Calculated properties

GFN1-xTB (tight binding) run on monoclinic In₄AlGa₃P₆As₂ [No. 6], -1.6% biaxial strain in the (001) plane finished: cell volume per atom = 23.8 Å^3/atom
PET-OMAD-S+D3(BJ) (machine-learned potential) run on tetragonal Rb₂NaBiCl₆ [No. 123], +1% biaxial strain in the (001) plane finished: cell volume per atom = 31.3 Å^3/atom
MACE-MPA-0 (machine-learned potential) run on tetragonal BaCuZrO₄ [No. 107], at 2 GPa finished: cell volume per atom = 13.8 Å^3/atom
DFT (LDA) run on hexagonal NiMoP₂ [No. 194], +2.4% uniaxial strain along [0001] finished: cell volume per atom = 13.0 Å^3/atom
SevenNet-0 (machine-learned potential) run on rhombohedral Co₃NiSi₄ [No. 146] finished: cell volume per atom = 11.0 Å^3/atom
DFT-PBE run on rhombohedral TeSO₆ [No. 148], at 4.5 GPa finished: cell volume per atom = 9.9 Å^3/atom
DFT-PBEsol run on monoclinic ordered Hf₀.₂₅Zr₀.₇₅S₂ [No. 15] finished: cell volume per atom = 20.1 Å^3/atom
optB88-vdW run on orthorhombic InCuO [No. 28] (remark: doubtful: it relaxed to a cell whose proportions differ from the given one's by over 8%) finished: cell volume per atom = 17.3 Å^3/atom
DFT-PBEsol run on cubic IrRu₃ [No. 221] finished: cell volume per atom = 13.5 Å^3/atom
PET-OMat-S (machine-learned potential) run on tetragonal W₂Ni [No. 139] finished: cell volume per atom = 14.6 Å^3/atom
MACE-MPA-0 (machine-learned potential) run on monoclinic SnSi₅C₆ [No. 8] finished: cell volume per atom = 11.5 Å^3/atom
DFT-PBEsol run on B2 AlNi [No. 221] finished: cell volume per atom = 11.7 Å^3/atom; vs experimental value: volume = 11.96 Å³/atom (diffraction)
GFN1-xTB (tight binding) run on orthorhombic ordered Ga₀.₅In₀.₅N [No. 26], Pm order with 67% unlike pairs finished: cell volume per atom = 14.9 Å^3/atom
DFT-PBEsol run on CrMoO6 [P4/mbm] finished: cell volume per atom = 12.0 Å^3/atom
PET-OMat-S (machine-learned potential) run on monoclinic Cd₄Sb₆ICl [No. 5] finished: cell volume per atom = 34.6 Å^3/atom
PBE+D3(BJ) run on In3GaTe2Se2 [P3m1], +1.5% biaxial strain in the (0001) plane finished: cell volume per atom = 31.1 Å^3/atom
DFT-r2SCAN run on rhombohedral Hf₄WC₅ [No. 166] finished: cell volume per atom = 11.9 Å^3/atom
vdW-DF2 run on Mg3Zn5O8 [Amm2] finished: cell volume per atom = 13.5 Å^3/atom
RPBE run on L12 Fe₃Pt, at 3 GPa finished: cell volume per atom = 13.3 Å^3/atom; vs experimental value: Fe3Pt (Pm-3m) at ambient pressure: volume = 14.49 Å³/atom (diffraction)
rev-vdW-DF2 run on Ge2Sc2Te5 [R3m], at 1 GPa finished: cell volume per atom = 27.9 Å^3/atom
DFT (LDA) run on monoclinic RuFeTe₄ [No. 10], +2% uniaxial strain along [010] finished: cell volume per atom = 21.2 Å^3/atom
MACE-MPA-0 (machine-learned potential) run on hexagonal Ti₆AlSiC₄ [No. 187], +2% biaxial strain in the (0001) plane finished: cell volume per atom = 12.7 Å^3/atom
DFT-PBEsol run on Al2Ga2P3As [Pm], at 1 GPa finished: cell volume per atom = 20.6 Å^3/atom
DFT (LDA) run on tetragonal ordered GaP₀.₄As₀.₆ [No. 119], -2.4% biaxial strain in the (001) plane finished: cell volume per atom = 20.5 Å^3/atom